Calculated properties

When Ag7Cd (Cmmm) (-1% biaxial strain in the (010) plane) is calculated with LDA, the atomic volume is 16 Å^3/atom.

We ran PET-MAD-S 1.6+D3(BJ) (machine-learned potential) on alpha-cristobalite silicon(IV) oxide (+1.2% strain applied along the [100] axis) and found that its strain energy per atom is 0.403 meV/atom and its uniaxial tensile stress (negative in compression) is 0.795 GPa.

Measurements on SrSe (Fm-3m) find a band gap of 3.81 eV (NaCl type, single crystal, 2 K, indirect, X conduction band to Γ valence band). When rock-salt strontium monoselenide is calculated with HSE03, the calculated band gap Eg is 2.8 eV.

In experiments on TaSi2 (P6422), the volume is 14.47 Å³/atom (diffraction). We ran r2SCAN on TaSi2 (tantalum disilicide) (Fddd, #70) and found that its atomic volume is 15 Å^3/atom.

When ReO3-type tungstia (+2% strain applied along the [001] axis) is calculated with MACE-MPA-0 (machine-learned potential), the lowest optical phonon frequency at Γ (imaginary shown as negative) is -229.9 cm^-1.

We ran rev-vdW-DF2 on YSc2In2N5 (Immm, #71) (remark: doubtful) and found that its mh* (harmonic average over directions) is 0.480 m₀.

We ran PBEsol on InGa6AlN8 (P-42m) (+2.4% biaxial strain in the (001) plane) and found that its atomic volume is 12 Å^3/atom.

When double perovskite La2CrFeO6 (R-3, #148) (-1% strain applied along the [0001] axis) is calculated with PBE (remark: not the ground state), the average strain perpendicular to the loading direction is 0.265 %.